GGA-PBEsol run on Mn5Fe2Ni7 in #123, (001) biaxial strain, ε = +2.4% finished: net magnetic moment μ = 2.00 μB per atom
HSE run on CsCrSO6 in #149, magnetic ordering: 120° spiral finished: net magnetic moment μ = 0.00 μB per atom
GGA-PBEsol run on InMnVBr6 in #149 finished: net magnetic moment μ = 0.78 μB per atom
AM05 run on MnCo3 in P63/mmc finished: net magnetic moment μ = 0.46 μB per atom [expt.: Co0.75Mn0.25 (alloy, Fm-3m): saturation moment per atom 0.5 μB (magnetisation)]
HSE run on MnRh2SeO8 in #10, in the unit cell of MnRh2TeO8 finished: net magnetic moment μ = 0.15 μB per atom
HSE run on TiVMo2O6 in #146, uniaxial strain ε = +1% along [0001] (remark: doubtful) finished: net magnetic moment μ = 0.10 μB per atom
PBEsol+SOC run on AlCo3 in #221, +3% (001) biaxial strain, out-of-plane dimension fixed finished: net magnetic moment μ = 0.97 μB per atom
GGA-PBEsol run on CoNi4Cu4In3 in #156, pressurized to 3 GPa finished: net magnetic moment μ = 0.17 μB per atom
GGA-PBEsol run on Hf4MnFe3 in #123, pressurized to 4 GPa finished: net magnetic moment μ = 0.00 μB per atom
MGGAC run on V5MnFe4 in P4/mmm (remark: doubtful) finished: net magnetic moment μ = 0.33 μB per atom
PBEsol+SOC run on MnGe2 in #139 finished: net magnetic moment μ = 0.33 μB per atom
LDA run on CaCoNiSn2 in #119 finished: net magnetic moment μ = 0.12 μB per atom
rev-vdW-DF2 run on CrFCl2 in #71, (001) biaxial strain, ε = +2% finished: net magnetic moment μ = 0.75 μB per atom
HSE run on FePbTeO6 in #149 finished: net magnetic moment μ = 0.22 μB per atom
HSE run on MoZrTi2O8 in #89, pressurized to 4.5 GPa finished: net magnetic moment μ = 0.17 μB per atom
GGA-PBEsol run on NbCo2Pt in #225 finished: net magnetic moment μ = 0.20 μB per atom
r²SCAN run on Cs2CrBr6 in #225, uniaxial strain ε = +1% along [110] finished: net magnetic moment μ = 0.27 μB per atom
SCAN run on CuMnO2 in #2 finished: net magnetic moment μ = 0.00 μB per atom
GGA-PBEsol run on NiCr2SnO6 in #146, (11-20) biaxial strain, ε = +0.75% finished: net magnetic moment μ = 0.40 μB per atom
LDA run on quaternary Heusler CrFeCoGe, (001) biaxial strain, ε = +1.6% finished: net magnetic moment μ = 0.75 μB per atom [expt.: unstrained CrFeCoGe (F-43m): saturation moment per atom 0.75 μB (polycrystal, 5 K, M(H) in a PPMS)]
r²SCAN run on MgVF5 in #15, in the unit cell of MgInF5 finished: net magnetic moment μ = 0.29 μB per atom
GGA-PBEsol run on Np2Rh2Sn in #127 finished: net magnetic moment μ = 1.32 μB per atom
r²SCAN run on VCrMnGe in #216, uniaxial strain ε = -2.4% along [110] (remark: doubtful) finished: net magnetic moment μ = 0.50 μB per atom
HSEsol run on UCoSn5 in P4/mmm finished: net magnetic moment μ = 0.51 μB per atom